DFT results

Compound  Symmetry  System  Theory  Cell volume per atom [A^3/atom]  experiment
ordered GeZr0.5Ti0.5O3  I4mm, no. 107  pressurized to 15 GPa  MACE-MPA-0 (machine-learned potential)  12  -
Ti3Co3Ge2Si  P-62m, no. 189  +0.5% (0001) biaxial strain  PBEsol  13  -
YLiSi  P-62m  -3.6% biaxial strain in the (0001) plane  PET-OMat-S (machine-learned potential)  19  -
ordered GaP0.8As0.2  R3m, no. 160  pressurized to 2 GPa  GFN1-xTB (tight binding)  22  -
CuGaSSe  Pmm2, no. 25  -  PET-OMAD-S (machine-learned potential)  20  -
Ti3W4  Fmmm, no. 69  uniaxially strained by +1.6% along [001]  PET-MAD-S 1.6 (machine-learned potential)  16  -
Sb2O3  P-3m1  -  RPBE  15  Sb2O3 (Fd-3m): volume = 17.34 Å³/atom (diffraction)
Co4B6O13  I-43m, no. 217  -  PBE+U  9  volume = 9.11 Å³/atom (diffraction)
ordered Cd0.5Zn0.5Se0.5Te0.5  R3m, no. 160  -  r2SCAN  28  -
goethite (HFeO2)  -  uniaxially strained by +1.5% along [100]  PBE  9  unstrained HFeO2 (Pnma): volume = 8.55 Å³/atom (298 K, diffraction)
KNbS2  P63/mmc, no. 194  -  PET-MAD-S 1.6 (machine-learned potential)  20  volume = 19.65 Å³/atom (diffraction)
Pb5STe4  I4/mmm  -1.5% uniaxial strain along [100]  PBE  34  -
CaSc2NbO6  R32, no. 155  -  PBEsol  12  -
HfSnTi2O8  P2, no. 3  -  PET-OMat-S (machine-learned potential)  13  -
InSbTe3  Cm, no. 8  pressurized to 0.5 GPa  PBEsol  35  -
BiTaO4  Cmmm  -  MACE-MPA-0 (machine-learned potential)  15  BiTaO4 (Pnna): volume = 13.72 Å³/atom (diffraction)
ordered Nb0.5Ta0.5MoS4  P-6m2, no. 187  pressurized to 2 GPa  PBE+D3(BJ)  17  -
alpha-domeykite (tricopper arsenide)  -  uniaxially strained by -1.5% along [001]  PET-OMAD-S (machine-learned potential)  13  unstrained Cu3As (I-43d): volume = 13.91 Å³/atom (diffraction)
zinc-blende CuCl  F-43m  -  rSCAN  19  volume = 19.90 Å³/atom (diffraction)
Cd3S2Se  P3m1  -  MACE-MPA-0 (machine-learned potential)  28  -
IrMn  P4/mmm  -2.4% biaxial strain in the (001) plane  SevenNet-l3i5 (machine-learned potential)  13  unstrained IrMn (P4/mmm): volume = 13.53 Å³/atom (diffraction)
ordered Si0.625Ge0.375  P-43m, no. 215  -  PBE  22  -
Ga6N5P  Cm  -  GFN1-xTB (tight binding)  15  -
wurtzite indium antimonide  P63mc, no. 186  -  CHGNet 0.3.0 (machine-learned potential)  37  InSb (F-43m): volume = 33.98 Å³/atom (diffraction)